Simulation summary

Crystal  Symmetry  System  experiment  Functional  Result
Cs₂F₄I₂Pd  C2/m  -1.2% biaxial strain in the (010) plane  -  DFT-PBE  calculated smallest direct gap 0.644 eV
rock-salt vanadium carbide  -  at 12 GPa  -  DFT-PBEsol  density of states within about 0.2 eV of the Fermi level 0.524 states/eV per atom; mean Fermi velocity 4.944 10⁵ m/s
Y₂O₃ (yttria)  P2₁/m  +1.5% biaxial strain in the (010) plane  unstrained Y2O3 (Ia-3): band gap = 5.6 eV (approximate)  GLLB-SC  calculated band gap 5.90 eV
Au₄CdFeY₃  R3̄  -  -  DFT-PBE  formation energy -0.55 eV/atom
BiCoZr  F4̄3m  -  -  B3LYP  calculated band gap 1.91 eV
NaN3  C2/m  -  -  PBEsol+D3(BJ)  mean electron effective mass 1.08 m_e
HfO₂ (hafnia)  Pbca  -  volume = 11.04 Å³/atom (diffraction)  DFT-PBE  volume 11.7 Å³/atom
W2Mo2SSe7  P3m1  -1.5% biaxial strain in the (0001) plane  -  PET-MAD-S 1.6+D3(BJ) (machine-learned potential)  volume 19.8 Å³/atom
InSbSe₂Te  -  freestanding sheet, on the lattice of BiSbSe2Te  -  DFT-r2SCAN  calculated smallest direct gap 1.315 eV
R8 silicon  R3̄  +2% biaxial strain in the (0001) plane, other dimensions held  unstrained Si (α): band gap = 1.1 eV  HSE03  calculated band gap 0.28 eV
HfMoN₃Ru  I4mm  at 4 GPa  -  DFT-PBEsol  density of states within about 0.2 eV of the Fermi level 0.774 states/eV per atom
AuCuSn₂  P3̄m1  +3.6% uniaxial strain along [0001], other dimensions held  -  DFT-PBEsol  mean distance to the nearest neighbour 2.726 Å; shortest distance from Cu to its first shell of neighbours 2.713 Å; longest distance from Cu to its first shell of neighbours 2.738 Å